Computed values

We ran r²SCAN+rVV10 on thorium oxycarbonate (ThO(CO3)) [P-62c] and found that its density is 7.42 g/cc, its ΔE vs. competing phases is -15 meV atom⁻¹ and its cohesive energy is 7.14 eV/atom.

We ran a hybrid's calculation of manganese's light (HSE06 ΔSCF on r²SCAN+U's structure, scaled to measurement) on Zn2GaO2(BO3) [Pbam] (ion: Mn2+) and found that its Mn²⁺ photoluminescence (PL) energy is 1.62 eV.

When SnPbK2Br2Cl4 [P21/m] is calculated with r²SCAN+rVV10, the cell volume per atom is 29.0 Å^3/atom.

When LiWO3 [P-1] is calculated with r2SCAN, the net magnetic moment μ is 0.00 μB per atom.

When Y2I2Cl [C2/m] is calculated with HSE06, the computed minimum direct band gap is 1.06 eV and the computed fundamental gap including spin–orbit effects is 0.92 eV.

When Li4CdGe2TeS6 [Cc] is calculated with r²SCAN+rVV10, the density is 3.27 g/cc, the ΔE vs. competing phases is 14 meV atom⁻¹ and the cohesive energy is 3.58 eV/atom.

We ran r²SCAN+rVV10 on TlAs [P4/nmm] and found that its density is 9.27 g/cc, its ΔE vs. competing phases is 279 meV atom⁻¹, its cohesive energy is 2.45 eV/atom and its density of states at the Fermi level is 0.32 per eV per atom.

We ran HSE06 on Hf2O9As2 [C2/m] and found that its computed E_gap is 6.28 eV.

When ThBaS3 [Pnma] is calculated with r2SCAN, the bulk modulus B0 is 59 GPa.

We ran r²SCAN+rVV10 on CdCs2Se2 [Ibam] and found that its cell volume per atom is 37.9 Å^3/atom.

We ran r²SCAN+U on FeMn2NaO6 [C2/m] and found that its E_form is -1.86 eV/atom.

When AuPbAgO2 [C2/c] is calculated with G0W0 with spin-orbit coupling, the computed E_gap is 1.55 eV.